Q: What does HSE06 give for Ru5Al in P-6m2?
A: The theoretical electronic band gap is 0.00 eV.

Task: estimate the LDA result for Ba2Sb2O2Te3 in C2/m.
Answer: hole effective mass (harmonic mean over directions) 0.246 m_0

Q: What does r2SCAN give for CsKTe in F-43m?
A: The average volume per atom is 53.7 A^3/atom.

Task: estimate the PBEsol result for InGa2SbAs2 in Imm2.
Answer: softest optical mode frequency at q = 0 (negative if unstable) 41.90 cm⁻¹, κl,avg (300 K) 11.22 W/m·K and mean phonon thermal conductivity κph at room temperature, excluding phonon-isotope scattering 11.31 W/m·K

Q: What does r2SCAN give for MgSc2Hf in P4/mmm?
A: The resistivity ρ at 300 K is 55.7 μΩ cm.

Q: What does HSEsol give for AgInSe2 in R-3m (-0.75% uniaxial strain along [1-100])?
A: The strain energy per atom is 0.259 meV atom⁻¹ and the uniaxial stress (+ tensile, − compressive) is -0.622 GPa.

Q: What does r2SCAN+rVV10 give for TiZr2S3Se3 in P3m1?
A: The average volume per atom is 23.1 A^3/atom.

Q: What does r2SCAN give for Hf4NbMoC6 in C2/m?
A: The average volume per atom is 11.9 A^3/atom.

Task: estimate the mBEEF result for PbHg2Zn2Se5 in I-4m2.
Answer: average volume per atom 28.6 A^3/atom

Q: What does PBEsol give for Ba2ScFeO6 in Fm-3m (remark: not the ground state)?
A: The E_f is -2.59 eV/atom.

Q: What does vdW-DF3-opt1 give for hcp Al in P63/mmc (+1.6% uniaxial strain along [0001]) (remark: doubtful)?
A: The strain energy per atom is 0.908 meV atom⁻¹.

Task: estimate the r2SCAN+rVV10 result for Ta6VCr2Co3 in Immm (remark: doubtful).
Answer: average volume per atom 14.5 A^3/atom

Q: What does r2SCAN give for FeIr3 in P4/mmm (+2.25% biaxial strain in (001), no Poisson relaxation)?
A: The D(E) averaged from about 0.4 eV below to about 0.4 eV above EF is 0.961 states/eV per atom, the maximum zone-centre vibrational frequency of the computational cell is 200.8 cm⁻¹, the largest on-site spin moment is 3.327 μ_B, the strain energy per atom is 27.86 meV atom⁻¹ and the mean in-plane normal stress in the tension-positive convention is 13.53 GPa.

Q: What does PBEsol give for Rh3Si in P4/mmm?
A: The D(E) averaged from about 0.2 eV below to about 0.2 eV above EF is 1.333 states/eV per atom, the average electron speed at the Fermi level is 2.679 10⁵ m/s, the spin polarization near the Fermi level is -15.25 %, the Hill shear modulus is 107.5 GPa, the polycrystalline Young's modulus (Hill) is 282.5 GPa and the elastic stiffness coefficient c11 is 400.8 GPa.

Q: What does HSE06 give for Ba5N2S2 in C2/m?
A: The E_f is -1.17 eV/atom.

Q: What does MS-B86bl give for rock-salt HfC?
A: The D(E) averaged from about 0.4 eV below to about 0.4 eV above EF is 0.136 states/eV per atom.

Q: What does PBEsol on HSE06 bands + spin-orbit coupling give for AuSiAs in R3m?
A: The spherically averaged electron mobility μn (300 K) is 3209 cm²/Vs, the mobility of electrons within the basal plane at room temperature is 2628 cm²/Vs, the electron mobility along the c axis at room temperature is 4369 cm²/Vs, the directionally averaged hole mobility at room temperature is 858.2 cm²/Vs, the hole mobility in the ab plane at room temperature is 1104 cm²/Vs and the μh along c at room temperature is 366.1 cm²/Vs.

Q: What does LDA give for orthorhombic TiPd martensite (biaxial ε∥ = +1.2%, (100) plane)?
A: The softest optical mode frequency at q = 0 (negative if unstable) is 71.97 cm⁻¹.

Task: estimate the PET-OMAD-S (machine-learned potential) result for TiTaCu2 in P-6m2.
Answer: E_f 0.17 eV/atom

Task: estimate the optB86b-vdW result for MgCN2 in R-3m (+1% biaxial strain in the (11-20) plane).
Answer: strain energy per atom 1.879 meV atom⁻¹ and mean in-plane normal stress in the tension-positive convention 2.869 GPa

Task: estimate the mBEEF result for SnF4 in I-43m.
Answer: theoretical Eg (direct) 3.568 eV

Task: estimate the PBEsol result for TbZnSn2 in P4/nmm.
Answer: average volume per atom 22.3 A^3/atom

Task: estimate the LDA+SOC result for MgYIr2Ga2 in P-3m1 (biaxial ε∥ = +2%, (0001) plane).
Answer: D(E) averaged from about 0.2 eV below to about 0.2 eV above EF 0.328 states/eV per atom

Q: What does BLYP give for beta-HgS in F-43m (-0.5% uniaxial strain along [001])?
A: The average volume per atom is 29.1 A^3/atom.
Measurements on unstrained HgS (F-43m) find a volume of 25.05 Å³/atom (diffraction).